DFT-r2SCAN predicts that KAuS2 (P4/mbm) has a calculated band gap of 1.27 eV.
DFT-HSE06 gives CsKF2 (Fd-3m) a calculated band gap of 7.47 eV.
r2SCAN+rVV10 predicts that BiTeF (R3m) has a calculated band gap of 1.23 eV.
DFT-r2SCAN gives LiTh6Pt3 (P63mc) (no spin) a calculated band gap of 0.00 eV.
DFT-r2SCAN gives TlGeCl3 (R3m) a calculated band gap of 4.49 eV.
DFT-r2SCAN gives cubic CdO2 (Pa-3) a calculated band gap of 1.91 eV.
DFT-HSE06 gives Cs3Au3Sb2 (R-3m) a calculated band gap of 1.70 eV.
r2SCAN+rVV10 gives LiSiO (P-3m1) a calculated band gap of 0.00 eV.
DFT-r2SCAN predicts that johachidolite (CaAlB3O7) has a calculated band gap of 5.93 eV.
DFT-HSE06 predicts that Tl2Hg3Se4 (Pbcn) has a calculated band gap of 1.46 eV. In experiments on Tl2Hg3Se4 (C2/c), the optical gap is 1.57 eV (at an unstated temperature).
DFT-r2SCAN predicts that Zr2NiP (P21/m) has a calculated band gap of 0.00 eV.
DFT-r2SCAN gives Mn4AsTe3 (P-6m2) a calculated band gap of 0.00 eV.
DFT-r2SCAN predicts that TlWSbO6 (Ima2) has a calculated band gap of 3.36 eV.
DFT-HSE06 gives BaBeSi2O6 (P21) a calculated band gap of 7.21 eV.
GW (G0W0@r2SCAN) predicts that Cs2OsO4Cl2 (R3m) (start: r²SCAN) has a calculated band gap of 4.61 eV.
DFT-r2SCAN predicts that KLiF2 (P41212) has a calculated band gap of 7.27 eV.